Calculated properties

With GGA-PBE, we obtain for a 2D sheet of ordered W0.5Mo0.5Te2 (+2.4% biaxial strain in its plane) a theoretical VBM–CBM gap of 0.84 eV.
With r2SCAN+D4, we obtain for AgS2Sb (Pmmm) a theoretical VBM–CBM gap of 0.00 eV. When AgS2Sb (phase not stated) is measured, the band gap is 1.72 eV.
Calculations on ordered Hg0.5Mg0.5S (P3m1) (+1% uniaxial strain along [0001]) with PBE0@PBE yield a theoretical VBM–CBM gap of 2.35 eV.
Calculations on α-cristobalite GeO2 with DFT-LDA yield a theoretical VBM–CBM gap of 3.63 eV. As measured, GeO2 (rutile, P42/mnm) has a band gap of 4.68 eV.
Calculations on trigonal In2S3 (P-3m1) (+1% biaxial strain in the (0001) plane) with HSE06@PBE yield a theoretical VBM–CBM gap of 1.22 eV. In the lab, In2S3 (γ, P-3m1) shows an optical gap of 1.44 eV (300 K, Sb-doped, absorption).
Calculations on wurtzite CdTe (P63mc) (at 1 GPa) with WC yield a theoretical VBM–CBM gap of 0.83 eV. Experimentally, CdTe (P63mc) has a band gap of 1.47 eV (film, UV-Vis absorption).
Calculations on BiLi2O6Sb (R3) with GGA-PBEsol yield a theoretical VBM–CBM gap of 1.79 eV.
With r2SCAN+rVV10, we obtain for CuO (Cmce) (-1.2% biaxial strain in the (001) plane) a theoretical VBM–CBM gap of 0.00 eV.
With rev-vdW-DF2, we obtain for Cl3GeI3Tl2 (R3m) (+3% biaxial strain in the (0001) plane) a theoretical VBM–CBM gap of 0.00 eV.
With GGA-PBEsol, we obtain for GePtZr (F-43m) (at 4 GPa) a theoretical VBM–CBM gap of 1.29 eV.
With GW (G₀W₀@PBE), we obtain for AgF2H (R-3m) a theoretical VBM–CBM gap of 4.80 eV.
With GGA-PBE, we obtain for Ga5AlSbAs5 (Pm) a theoretical VBM–CBM gap of 0.00 eV.